## beta-lithium phosphate (Pmn2_1), manganese atom occupying a lithium lattice site (site 1 of 2), 8.33% Mn-doped
r2SCAN results
calculated widest band gap in the vicinity of the Fermi level: 2.302 eV
calculated HOMO-LUMO energy gap ΔEHL: 0.569 eV
experimental value: undoped Li3PO4 (Pnma): optical gap 8.37 eV (single crystal, 78 K, optical absorption edge at K = 100 cm-1)

## MgZn2O3 (I-4m2), Fe substituting for Zn, under -2.4% of biaxial strain in the (001) plane, 1 in 18
PBE0 results
calculated widest band gap in the vicinity of the Fermi level: 1.857 eV
calculated HOMO-LUMO energy gap ΔEHL: 1.037 eV
net magnetic moment of the simulation cell (spin only): 4 μB
largest local magnetic moment (spin contribution): 3.223 μB
experimental value: MgZn2O3 (alloy, P63mc): band gap 3.99 eV (film, optical transmission)

## rhombohedral aluminum carbide, silicon atom occupying an aluminum lattice site (site 1 of 2), 1 in every 16 substituted
PBEsol results
calculated widest band gap in the vicinity of the Fermi level: 1.379 eV
calculated HOMO-LUMO energy gap ΔEHL: 0.000 eV
experimental value: undoped Al4C3 (R-3m): band gap 2.3 eV (single crystal, optical absorption)

## CdHgS2 (R3m), neutral Cd vacancy, 28-atom cell
HSE06 results
calculated widest band gap in the vicinity of the Fermi level: 0.965 eV
largest local magnetic moment (spin contribution): 0.119 μB

## chalcopyrite copper aluminum disulfide (I-42d), bromine atom occupying a sulfur lattice site, 1 in every 16 substituted
PBE+D3(BJ) results
calculated widest band gap in the vicinity of the Fermi level: 1.187 eV
calculated HOMO-LUMO energy gap ΔEHL: 0.000 eV
experimental value: undoped CuAlS2 (I-42d): band gap 3.58 eV (single crystal, A exciton series limit, low temperature, exciton reflectivity)

## hexagonal gadolinium oxide, neutral hydrogen interstitial, supercell size: 30 atoms
PBEsol results
calculated widest band gap in the vicinity of the Fermi level: 2.988 eV
calculated HOMO-LUMO energy gap ΔEHL: 0.000 eV
experimental value: undoped Gd2O3 (Ia-3): band gap 5.6 eV

## SnSiO4 (Cmmm)
vdW-DF-cx results
calculated widest band gap in the vicinity of the Fermi level: 2.236 eV
calculated HOMO-LUMO energy gap ΔEHL: 2.236 eV

## Ga4Al3As7 (gallium aluminum arsenide) (Cm), phosphorus atom occupying an arsenic lattice site (site 3 of 7), 1 in every 21 substituted
PBE0@PBE results
calculated widest band gap in the vicinity of the Fermi level: 2.344 eV
calculated HOMO-LUMO energy gap ΔEHL: 2.344 eV

## CsH2PO4 (P21)
HSEsol results
calculated widest band gap in the vicinity of the Fermi level: 6.980 eV
calculated HOMO-LUMO energy gap ΔEHL: 6.980 eV

## Zn2SeTe (R3m), neutral Te-on-Se antisite, under +0.5% of biaxial strain in the (0001) plane ({111} on the underlying cubic axes), 28-atom cell
r2SCAN results
calculated widest band gap in the vicinity of the Fermi level: 1.246 eV
calculated HOMO-LUMO energy gap ΔEHL: 1.246 eV
experimental value: undoped ZnSe0.5Te0.5 (alloy, F-43m): band gap 2.12 eV

## ZrHfGe2O8 (I-4), neutral hafnium-on-germanium antisite (site 2 of 2), supercell size: 24 atoms
HSE06@PBE results
calculated widest band gap in the vicinity of the Fermi level: 5.940 eV
calculated HOMO-LUMO energy gap ΔEHL: 5.940 eV

## demicheleite-(Cl) (bismuth sulfochloride) (Pnma), neutral bismuth-site vacancy, supercell size: 24 atoms
HSE06@PBE results
calculated widest band gap in the vicinity of the Fermi level: 1.089 eV
calculated HOMO-LUMO energy gap ΔEHL: 0.690 eV
net magnetic moment of the simulation cell (spin only): 1 μB
largest local magnetic moment (spin contribution): 0.134 μB
experimental value: undoped BiSCl (Pnma): band gap 1.89 eV (experimental value quoted from Springer Materials)